Crystal	Symmetry	System	Method	Remark	Result	observed
trigonal GaAlN<sub>2</sub>	P3m1	(11-20) facet, 6.3 Å thick film	r²SCAN+rVV10	-	IP 6.10 eV	-
trigonal HfZrTiSe<sub>6</sub>	P3m1	neutral selenium vacancy (site 6 of 6), 36-atom host supercell, chemical potentials taken from the elemental phases	PET-OMat-S (machine-learned potential)	doubtful: it includes the strain energy of another functional's geometry	formation enthalpy 2.05 eV	-
tetragonal RuNiAl<sub>2</sub>	P4/mmm	(110) facet, 10.5 Å thick film	WC	doubtful: it includes the strain energy of another functional's geometry	surface energy per unit area 2.14 J m⁻²	-
AlSb (aluminum antimonide)	-	-	DFT-LDA	-	volume 28.4 Å^3/atom	volume 28.86 Å³/atom (diffraction)